| Crystal | Symmetry | System | Theory | Calculated band gap Eg [eV] | experiment |
|---|---|---|---|---|---|
| Si2H8N2 | P2_1/c, no. 14 | - | MS-PBEl | 3.4 | - |
| KNbN2 | Fd-3m | on the lattice of KVN2 | DFT-HSE06 | 3.2 | - |
| PbPtO3 | Cmcm, no. 63 | - | r²SCANh | 1.2 | - |
| D023 MnPd3 | I4/mmm | -2% biaxial strain in the (100) plane | DFT-r2SCAN | 0.0 | - |
| ordered Ba0.5Sr0.5Nb2O6 | P2/m, no. 10 | +2.4% biaxial strain in the (100) plane | DFT-HSE06 | 3.9 | unstrained Ba0.5Sr0.5Nb2O6 (alloy, P4bm): band gap 3.4 eV (indirect, with tail to 2.6 eV, photoelectrolysis quantum efficiency) |
| Rb3BiAs6Se12 | P-3, no. 147 | on the lattice of K3BiAs6Se12 | r²SCANh | 2.3 | - |
| delta-GaSe | P63mc | - | evGW0@r²SCAN | 2.1 | GaSe (P63mc): band gap 3.5 eV (film, 1 layer, 77 K, scanning tunnelling spectroscopy) |
| C10H8N2S2 | P2_1/c, no. 14 | at 4 GPa | PBEsol+D3 | 2.4 | - |
| Hg2ZnSTe2 | I-4m2, no. 119 | - | DFT-HSE06 | 0.6 | - |
| TaNbIr | Fmmm, no. 69 | - | DFT-HSE06 | 0.0 | - |
| SnHgSe2 | I-42d, no. 122 | - | DFT-HSE06 | 0.9 | - |
| VSTe | I212121 | - | DFT-PBEsol | 0.0 | - |
| ordered TlAlSe1.5S0.5 | Pm, no. 6 | - | DFT-HSE06 | 2.6 | - |
| C16H24Cl4CuN2 | C2, no. 5 | - | PBEsol+DMFT | 2.5 | optical gap 2.53 eV (ligand-to-metal charge-transfer edge) |
| FeGa4Al | I4/mcm, no. 140 | +3% uniaxial strain along [110] | PBEsol+DMFT | 0.0 | - |
| SrPdAs | P-6m2, no. 187 | - | sX-LDA | 0.0 | - |
| NaHg2GaSe3S | Cm | on the lattice of AgHg2GaSe3S | DFT-PBEsol | 0.5 | - |
| Ni7Sn3 | C2/m | - | DFT-r2SCAN | 0.0 | - |
| AgGaSTe | P3m1, no. 156 | - | HSE06+D3(BJ) | 0.0 | - |
| Mo2NbSe2Te4 | P3m1, no. 156 | - | rev-vdW-DF2 | 0.0 | - |
| Pt3PbSb2 | Cmcm, no. 63 | - | DFT-PBEsol | 0.0 | - |
| Li3CrH6 | C2/m | - | DFT-HSE06 | 3.9 | - |
| Zr4HfTaMo2C8 | C2/m | +2% biaxial strain in the (001) plane | BEEF-vdW | 0.0 | - |
| Rb2NaCoH6 | P-3m1, no. 164 | +2.4% shear strain between [0001] and [1-100] | AM05 | 1.9 | - |